| Formula | Space group | Functional | Remark | Calculated minimum vertical gap between the valence and conduction bands [eV] | experimental value |
|---|---|---|---|---|---|
| lutetium oxysulfide | P-3m1, no. 164 | hybrid DFT (HSE06) | - | 4.24 | band gap 4.48 eV (powder, diffuse reflectance) |
| Na3LuSb2 | I-42d | hybrid DFT (HSE06) | - | 2.27 | - |
| AgUF6 | P42/m, no. 84 | r2SCAN+U | - | 1.57 | - |
| GeVCl4 | I212121 | r2SCAN+U | - | 2.75 | - |
| GdCoO2 | R-3m | DFT (PBE) | - | 0.58 | - |
| Ca4P2O | I4/mmm | DFT (r2SCAN) | - | 1.86 | - |
| TlBiO2 | P4mm, no. 99 | hybrid DFT (HSE06) | - | 2.58 | - |
| OsSb2Te | P-1, no. 2 | hybrid DFT (HSE06) | - | 0.76 | - |
| SiO2 | F-43m | DFT (r2SCAN) | - | 6.91 | SiO2 (P42/mnm): optical gap 8.75 eV (single crystal, 290 K, optical absorption threshold) |
| GaSi2As | I-42d, no. 122 | hybrid DFT (HSE06) | - | 1.20 | - |
| Na2VSe2 | P-3m1, no. 164 | r2SCAN+rVV10 | - | 1.64 | - |
| RbCoO2 | P21/c, no. 14 | r2SCAN+U | - | 1.71 | - |
| Rb5Sc3Mo2S10 | C2/m | hybrid DFT (HSE06) | - | 1.84 | - |
| NiZr2S4 | Cm, no. 8 | hybrid DFT (HSE06) | - | 0.72 | - |
| thulium oxide | Pmn21, no. 31 | DFT (r2SCAN) | 4f levels left out | 3.74 | Tm2O3 (Ia-3): band gap 5.4 eV |
| barium azide | P21/m, no. 11 | hybrid DFT (HSE06) | - | 5.10 | - |